Li2CAs2 (space group I4/mmm); LDA (remark: doubtful); hole effective mass (harmonic mean over directions): 0.198 mₑ
half-Heusler NiTiGe (space group F-43m); LDA; conduction-band effective mass: 0.87 mₑ
spinel Rh2MgO4 (space group Fd-3m); PBEsol; V/N: 11.1 Å³/atom [experiment: volume 11.08 Å³/atom (diffraction)]
α-Sn (space group Fd-3m), +1% uniaxial strain along [111]; PBE; N(E) within ~0.2 eV of EF: 0.077 states/eV per atom; strain-induced change in total energy: 0.626 meV per atom; uniaxial stress σ (positive in tension): 0.531 GPa